compound & symmetry & system & observed & method & remark & computed VBM–CBM gap [eV] \\
\hline
ScGaO$_3$ & C2/c, no. 15 & - & - & r2SCANh & - & 5.0 \\
FePtNi$_3$ & Imm2, no. 44 & - & - & HSE03 & - & 0.0 \\
BaSe2Te & P-421m & - & - & HSE & - & 1.9 \\
Cs$_2$CdSbH & P2$_1$/m, no. 11 & keeping the Cs$_2$CdAsH lattice & - & r²SCAN & - & 1.4 \\
C$_{10}$Br$_{22}$ & P$\bar{1}$, no. 2 & - & - & HSEsol & - & 0.0 \\
trirutile MgBi$_2$O$_6$ & - & +3% [110] uniaxial strain & unstrained MgBi2O6 (P42/mnm): optical gap = 1.8 eV (diffuse reflectance) & B3PW91 & - & 1.3 \\
Ti$_2$Pd$_2$GaSb & Ama2, no. 40 & - & - & HSE & - & 0.9 \\
beta-krypton(II) fluoride & P4$_2$/mnm, no. 136 & at a pressure of 3 GPa & - & r2SCAN+D3(BJ) & - & 2.9 \\
Hg$_4$ZnSe$_2$Te$_3$ & R3m, no. 160 & +1.5% [0001]/[1$\bar{1}$00] shear strain & - & DFT-LDA & - & 0.0 \\
Mg3ZnO4 & Cmmm & on the lattice of Mg3MnO4 & - & r2SCAN+rVV10 & - & 4.0 \\
K$_5$AgO$_2$Te & P4/mmm, no. 123 & - & - & HSE & - & 2.7 \\
Co$_2$Ni$_3$Cu$_2$Al$_7$ & Amm2, no. 38 & -2% (010) biaxial strain & - & r²SCAN & - & 0.0 \\
La$_2$PtAs$_2$ & P6$_3$/mmc, no. 194 & +3% (0001) biaxial strain & - & GGA-PBEsol & - & 0.0 \\
C$_{14}$H$_{22}$Cl$_2$Cu$_2$N$_4$O$_2$ & P$\bar{1}$, no. 2 & at a pressure of 4 GPa & - & r2SCAN+D3(BJ) & - & 0.9 \\
ZrTiO4 & P2/c & -3% biaxial strain in the (010) plane, other dimensions held & unstrained ZrTiO4 (alloy, Pbcn): band gap = 3.65 eV (diffuse reflectance at room temperature) & DFT-LDA & - & 3.0 \\
CaGaAlSe$_2$TeS & P1, no. 1 & - & - & evGW@r2SCAN & - & 3.9 \\
Ru$_3$PtNiAl$_5$ & P4mm, no. 99 & +3% [001]/[100] shear strain & - & HSEsol+SOC & - & 0.0 \\
Sr2SnH8 & C2/m & - & - & B3LYP & - & 3.7 \\
copper zinc tin sulphide & C2, no. 5 & - & - & PBE0-1/3 & - & 2.6 \\
selenium monoxide & Ama2, no. 40 & - & - & HSE06+D3(BJ) & - & 1.2 \\
SrMg$_2$P$_2$O$_8$ & P$\bar{3}$, no. 147 & - & - & r²SCAN & - & 5.6 \\
NbWCr2 & Fm-3m & - & - & HSE & - & 0.0 \\
Pb$_6$S$_3$SeTe$_2$ & Cm, no. 8 & - & - & r2SCANh & - & 1.2 \\
TiFeIr$_6$ & P$\bar{6}$m2, no. 187 & - & - & OFR2 & not the ground state & 0.0 \\
BaTiAs2 & Cmcm & - & - & rSCAN & - & 0.0 \\
methyl cyanide & Cmc2$_1$, no. 36 & at a pressure of 3 GPa & - & HSE06+D3 & - & 7.6 \\
Ti3S5Se & P3m1 & on the lattice of Mo3S5Se & - & r2SCAN+D3(BJ) & doubtful: the gap is so narrow that the bands may be crossed or inverted & 0.1 \\
Sc$_3$Pd$_2$Al$_4$ & P$\bar{6}$, no. 174 & - & - & HISS+SOC & - & 0.0 \\
YbPt & Pm$\bar{3}$m, no. 221 & (111)-plane biaxial strain: +2.4%, cell clamped out of plane & - & GGA-PBEsol & 4f levels left out & 0.0 \\
Mg$_2$Y$_6$N & Fm$\bar{3}$m, no. 225 & (001)-plane biaxial strain: -2.4%, cell clamped out of plane & - & r²SCAN & - & 0.0 \\
α-iron sesquioxide & R$\bar{3}$c, no. 167 & +2.25% [11$\bar{2}$0]/[0001] shear strain & unstrained Fe2O3 (α, corundum type, R-3c): band gap = 2.1 eV & HSE & - & 2.2 \\
In$_3$AlSb$_4$ & Cm, no. 8 & - & - & SCAN & doubtful: the gap is so narrow that the bands may be crossed or inverted & 0.1 \\